Calculated properties

formula  symmetry  case  theory  remark  result  measured
ordered AlP₀.₈Sb₀.₁As₀.₁  Pm  -  DFT-LDA  -  theoretical smallest valence-to-conduction band gap at the same k-point 0.374 eV  -
Sb₂AlP₃  Cc  at the lattice parameters of In₂AlP₃  r2SCAN+rVV10  -  theoretical VBM–CBM gap 0.00 eV  -
cubic Laves phase ScCo₂  -  -  DFT (PBE)  -  formation energy -0.36 eV/atom  formation enthalpy -97.49 kJ/mol (powder, direct synthesis calorimetry)
Rb₄Cr₂O₅  Cm  -  PBE+U  -  lattice parameter along the a axis 10.40 Å; cell parameter along the b axis 6.743 Å; c-axis length 8.005 Å; angle between the a and c axes of the conventional cell 106.5 °  -
BiAlSe3  R-3c  on the lattice of YAlSe3  DFT (PBEsol)  doubtful  density of states N(E) averaged over approximately E_F ± 0.2 eV 0.117 states/eV per atom  -
B2 RuAl  Pm3̄m  ε_[110] = -2.4%, uniaxial  DFT (PBE)  without LO-TO splitting  top zone-centre optical mode 331 cm⁻¹  -
KO₃Br  R3m  shear strain of +1.5% between the [0001] and [112̄0] directions  DFT (PBEsol)  -  static k value 6.9  unstrained KO3Br (R3m): static permittivity 7.3 (298 K, at 2 MHz)
In₂Co₃Ni₃C₂  P4̄m2  -  DFT (PBEsol)  -  density 9.151 g cm⁻³; average nearest-neighbour interatomic distance 2.056 Å; lattice parameter along the a axis 3.802 Å; c-axis length 7.615 Å; average nearest-neighbor distance at the 12-coordinate In site 2.690 Å  -